Simulation summary

Within MACE-MPA-0 (machine-learned potential), ZrTiGe4O12 (C2) is found to have a V/N of 14.1 Å^3/atom.
Within DFT (PBEsol), SnGe2SiO8 (Pm) (-4.5% axial strain in the [010] direction) is found to have a V/N of 9.5 Å^3/atom.
Within DFT (PBEsol), ZrSnSe4 (P-4m2) is found to have a V/N of 24.4 Å^3/atom.
Within DFT (PBEsol), BiFeO3 (R3c) (remark: not the ground state) is found to have a V/N of 11.5 Å^3/atom. As measured, it has a volume of 12.48 Å³/atom (diffraction).
Within PET-OMAD-S (machine-learned potential), Pt2Ru2GeSi3 (Pm) (biaxially strained by +1.5% in the (001) plane) is found to have a V/N of 14.5 Å^3/atom.
Within r2SCAN meta-GGA, rutile TiO2 is found to have a V/N of 10.4 Å^3/atom. Experimentally, it has a volume of 10.41 Å³/atom (diffraction).
Within MACE-MPA-0 (machine-learned potential), Al3In (Pm-3m) is found to have a V/N of 18.8 Å^3/atom.
Within r2SCAN meta-GGA, Ge2ZrTiO8 (P2) is found to have a V/N of 11.6 Å^3/atom.
CuI (P4/nmm) (-2% axial strain in the [110] direction) was studied in r2SCAN+rVV10, where its V/N equals 26.3 Å^3/atom. When unstrained CuI (F-43m) is measured, the volume is 27.74 Å³/atom (diffraction).
Within r2SCAN meta-GGA, NiS (Fm-3m) (biaxially strained by -1% in the (001) plane) is found to have a V/N of 12.8 Å^3/atom. Experiment gives unstrained NiS (R3m) a volume of 13.96 Å³/atom (diffraction).
Within GFN1-xTB (tight binding), InAl3P2As2 (R3m) (at a pressure of 1 GPa) is found to have a V/N of 22.3 Å^3/atom.
ZrMo2TiSi4 (Pmm2) was studied in DFT-LDA, where its V/N equals 15.2 Å^3/atom.
Within DFT (PBEsol), HfSi4C3Ge2 (I-4m2) (-1% axial strain in the [001] direction) is found to have a V/N of 14.9 Å^3/atom.
O1-NiO2 (biaxially strained by +0.5% in the (0001) plane) was studied in DFT-LDA, where its V/N equals 9.0 Å^3/atom.
Within GFN1-xTB (tight binding), Co3Ni2Si10 (Immm) (+2% biaxial strain in the (001) plane) is found to have a V/N of 14.3 Å^3/atom.
Within MACE-MPA-0 (machine-learned potential), HfCo6Ge3Si3 (P-6m2) (+0.75% axial strain in the [11-20] direction) is found to have a V/N of 12.7 Å^3/atom.
NbCrAlC (P-6m2) (biaxially strained by +1.6% in the (11-20) plane) was studied in r2SCAN meta-GGA, where its V/N equals 13.1 Å^3/atom.
Within DFT (PBEsol), HgBe7S6Te2 (P3m1) is found to have a V/N of 17.3 Å^3/atom.
Within DFT-LDA, low cristobalite (SiO2) is found to have a V/N of 14.1 Å^3/atom. When it is measured, the volume is 14.11 Å³/atom (10 K, diffraction).
InGa5P6 (Cm) (biaxially strained by -1.5% in the (001) plane) was studied in DFT (PBE), where its V/N equals 21.4 Å^3/atom.
Within r2SCAN meta-GGA, Sr2TiSnO6 (P4/mmm) (at 4 GPa) is found to have a V/N of 12.5 Å^3/atom.
Within r2SCAN meta-GGA, CdB4Ga (Pmmm) is found to have a V/N of 10.4 Å^3/atom.
Within PET-MAD-S 1.6+D3(BJ) (machine-learned potential), HfZr2S3Se3 (P3m1) (-3% axial strain in the [11-20] direction) is found to have a V/N of 23.5 Å^3/atom.
Within DFT (PBE), tetragonal BaTiO3 is found to have a V/N of 13.3 Å^3/atom. When it is measured, the volume is 12.86 Å³/atom (diffraction).
Au2In (P63/mmc) was studied in SevenNet-l3i5 (machine-learned potential), where its V/N equals 19.7 Å^3/atom.
InSb (P-6m2) was studied in PET-OMAD-S (machine-learned potential), where its V/N equals 26.2 Å^3/atom. Measurements on InSb (F-43m) find a volume of 34.12 Å³/atom (diffraction).
Within PET-MAD-S 1.6 (machine-learned potential), WMo3N4 (P-3m1) is found to have a V/N of 10.0 Å^3/atom.
Within SevenNet-l3i5 (machine-learned potential), beta-Ag2Te (biaxially strained by -1.5% in the (001) plane) is found to have a V/N of 23.3 Å^3/atom. Experimentally, unstrained Ag2Te (P21/c) has a volume of 22.58 Å³/atom (295 K, diffraction).
Within DFT (PBEsol), In4As3Sb (Cm) (+0.8% uniaxial strain along [100]) is found to have a V/N of 29.9 Å^3/atom.
Within DFT (PBE), RhNi2Al3 (P-3m1) is found to have a V/N of 12.7 Å^3/atom.
Within DFT (PBEsol), In2GaAs2Sb (Imm2) is found to have a V/N of 28.3 Å^3/atom.
Within DFT (PBEsol), Na4AgAlSn2 (C2/m) (+2% axial strain in the [001] direction) is found to have a V/N of 26.2 Å^3/atom.